At the MEAM (force field) level, 2H-CSi (-1% [1$\bar{1}$00] uniaxial strain) shows a mean atomic volume of 10.3 Å³ per atom. Experimentally, unstrained CSi (P63mc) has a volume of 10.34 Å³/atom (diffraction).
At the r²SCAN level, CNNb$_2$ (#12) (+3% [100] uniaxial strain) shows a mean atomic volume of 11.3 Å³ per atom.
According to PBEsol, Ti2VMn2Zn3 (Amm2) (remark: doubtful) has a mean atomic volume of 13.6 Å³ per atom.
According to SevenNet-l3i5 (machine-learned potential), AgCoCu (#107) (external pressure of 3 GPa) has a mean atomic volume of 13.8 Å³ per atom.
At the r²SCAN level, rock-salt NdTe shows a mean atomic volume of 33.3 Å³ per atom. When it is measured, the volume is 31.26 Å³/atom (diffraction).
According to PET-MAD-S 1.6 (machine-learned potential), B5AlN6 (R3) (-1% uniaxial strain along [0001]) has a mean atomic volume of 6.5 Å³ per atom.
At the PET-OMAD-S (machine-learned potential) level, CuZr$_2$ (#12) shows a mean atomic volume of 18.8 Å³ per atom. In experiments on CuZr2 (I4/mmm), the volume is 19.33 Å³/atom (diffraction).
According to PBE, Mo$_2$N$_5$Ti$_2$Zr (#12) (-2% equibiaxial strain in (001)) has a mean atomic volume of 10.2 Å³ per atom.
At the PBEsol level, Ge$_5$N$_8$Si (#9) (-0.8% equibiaxial strain in (001)) shows a mean atomic volume of 12.0 Å³ per atom.
According to PBE+D3(BJ), simple cubic Bi has a mean atomic volume of 33.6 Å³ per atom. Experimentally, Bi (R-3m) has a volume of 34.99 Å³/atom (4 K, diffraction).
At the MACE-MPA-0 (machine-learned potential) level, As$_2$Ga$_2$InSb (#156) (+4.5% equibiaxial strain in (0001)) shows a mean atomic volume of 29.7 Å³ per atom.
According to PET-OMat-S (machine-learned potential), LuBiTi2O6 (P4/mmm) has a mean atomic volume of 12.1 Å³ per atom.